Simulation summary

Formula & Symmetry & System & lab value & Method & Remark & Result \\
\hline
Fe5 Ni3 & C222 & +1% biaxial strain in the (001) plane & - & EAM (force field) & doubtful: it relaxed to a cell whose proportions differ from the given one's by over 8% & volume per atom 11.1 Å3/atom \\
ScZnInO4 & R3m & - & - & PBEsol & - & length of lattice vector a 3.392 angstrom; c-axis length 26.36 angstrom; crystal density 5.483 g cm⁻³; ⟨d_NN⟩ 2.025 angstrom \\
Co3 Fe1 Pt2 & P3m1 & - & - & PBEsol & - & largest on-site spin moment 2.821 μ_B \\
LiVSSe & Cm & - & - & PBEsol & - & length of lattice vector a 5.931 angstrom; length of lattice vector b 3.404 angstrom; c-axis length 6.282 angstrom; crystal density 4.423 g cm⁻³; ⟨d_NN⟩ 2.454 angstrom; conventional unit-cell parameter β 90.12 degrees \\
Ag1 In1 Sn1 & F-43m & - & - & PBEsol & - & volume per atom 25.4 Å3/atom \\
Cr2 F2 O5 Sr3 & I4/mmm & - & - & PBE+U & - & magnetic moment per atom 0.00 μB per atom \\
N2 Ta1 Ti1 & P4/mmm & +2.4% biaxial strain in the (001) plane & - & r²SCAN & - & volume per atom 10.6 Å3/atom \\
bismuth scandate (BiScO₃) & R3m & - & - & PBEsol & - & calculated band gap E_g 2.76 eV \\
In1 Pb1 & R-3m & on the lattice of HgIn & - & PBE & - & electronic DOS in a window of about ±0.2 eV centered on the Fermi energy 0.500 states/eV per atom; average Fermi velocity 12.50 10⁵ m/s \\
C2 Si1 Ti1 & P3m1 & +2% biaxial strain in the (0001) plane, other dimensions held & - & PBE & doubtful & mean clamped-ion dielectric constant 13.62 \\
indium (In) & I4₁/amd & - & - & PBEsol & - & electronic DOS in a window of about ±0.2 eV centered on the Fermi energy 0.526 states/eV per atom; average Fermi velocity 13.22 10⁵ m/s \\
Co1 Cu1 Fe1 & P3m1 & - & - & WC & - & magnetic moment per atom 1.15 μB per atom \\
α-cristobalite silica & P4₁2₁2 & +1.2% biaxial strain in the (001) plane & unstrained SiO2 (P41212): volume 14.35 Å³/atom (diffraction) & revPBE+D3(BJ) & - & volume per atom 13.2 Å3/atom \\
gamma-MgH2 & Pbcn & started as Pca21 & - & WC & doubtful: it includes the strain energy of another functional's geometry & energy difference ΔE with respect to the Pbcn phase -0.010 meV per atom \\
Co1 Cu1 Ni6 & P4/mmm & -1.6% uniaxial strain along [001] & - & PBE & - & electronic DOS in a window of about ±0.2 eV centered on the Fermi energy 1.152 states/eV per atom; spin polarisation of the electronic states near the Fermi level -70.65 %; largest on-site spin moment 1.768 μ_B \\
ordered TlGaS₀.₂₅Se₁.₇₅ & P3m1 & - & - & LDA & doubtful: the gap is so narrow that the bands may be crossed or inverted & calculated minimum direct energy gap 0.096 eV \\
ordered ZnGa₀.₅Al₁.₅O₄ & R-3m & - & - & PBE & doubtful & hole effective mass (harmonic mean over directions) 1.348 m₀ \\
B2 NiAl & Pm-3m & +1.5% biaxial strain in the (111) plane & unstrained NiAl (Pm-3m): volume 11.96 Å³/atom (diffraction) & PBE & - & volume per atom 12.4 Å3/atom \\
manganese sulfide (MnS) & Cmc2₁ & - & MnS (NaCl type, Fm-3m): Debye temperature 420 K (from elastic constants) & PET-OMat-S+D3(BJ) (machine-learned potential) & doubtful & arithmetic mean of the Voigt and Reuss shear moduli 15.30 GPa; VRH Young's modulus 41.17 GPa; ν_H 0.346; aggregate compressional wave velocity V_P 4.402 km s⁻¹; polycrystalline transverse sound velocity 2.138 km s⁻¹; Debye temperature from elastic constants 256.9 K \\
SrSnHf2O6 & Pmm2 & - & - & PBEsol & doubtful & electron effective mass 0.64 m₀ \\
hcp lithium & P6₃/mmc & - & volume 21.34 Å³/atom (78 K, diffraction) & SevenNet-l3i5 (machine-learned potential) & - & volume per atom 20.1 Å3/atom \\
B3 aluminum phosphide & - & - & smallest direct gap 3.62 eV (zincblende, 298 K) & PBE0 & - & calculated minimum direct energy gap 5.116 eV \\
Br1 I1 Ni1 & - & free-standing 2D crystal, +4% biaxial strain in its plane & - & HSEsol & doubtful & ionization energy 6.47 eV \\
ordered Sn₀.₅Ge₀.₅ & P6₃mc & - & - & PBE & - & length of lattice vector a 4.388 angstrom; c-axis length 7.192 angstrom; crystal density 5.299 g cm⁻³; ⟨d_NN⟩ 2.687 angstrom; shortest bond length from Ge to its first coordination sphere 2.687 angstrom; longest Ge–neighbour distance in the first coordination sphere 2.700 angstrom \\
ordered Ge₀.₅Sn₀.₅SSe & - & free-standing 2D crystal, on the lattice of ZrSnS2Se2 & - & PBE & without LO-TO splitting & highest-frequency Γ mode without LO–TO splitting 319 cm⁻¹ \\
Ni2 Sc2 Sn1 & P4/mbm & - & - & LDA & - & electronic DOS in a window of about ±0.2 eV centered on the Fermi energy 0.685 states/eV per atom \\
ordered Mg₀.₂Cd₀.₂Zn₀.₆Se & R3m & on the lattice of MgCdZn3S5 & - & PBEsol & - & calculated minimum direct energy gap 1.319 eV \\
Mo1 N2 Ru1 & P3m1 & - & - & r²SCAN & - & calculated band gap E_g 0.00 eV \\
In1 O6 Pb2 Sb1 & P4/mmm & - & - & MACE-MPA-0 (machine-learned potential) & without LO-TO splitting & highest-frequency Γ mode without LO–TO splitting 682 cm⁻¹ \\
Mg1 S6 Zn5 & Cm & - & - & PBE & - & volume per atom 20.7 Å3/atom \\
H2FeSeO5 & C2/c & - & - & MACE-MPA-0 (machine-learned potential) & - & arithmetic mean of the Voigt and Reuss shear moduli 18.79 GPa; VRH Young's modulus 49.43 GPa; ν_H 0.315; aggregate compressional wave velocity V_P 4.515 km s⁻¹; polycrystalline transverse sound velocity 2.345 km s⁻¹; Debye temperature from elastic constants 344.1 K \\
Co4SnSb12 & Im-3 & - & - & PBE & - & volume per atom 22.9 Å3/atom \\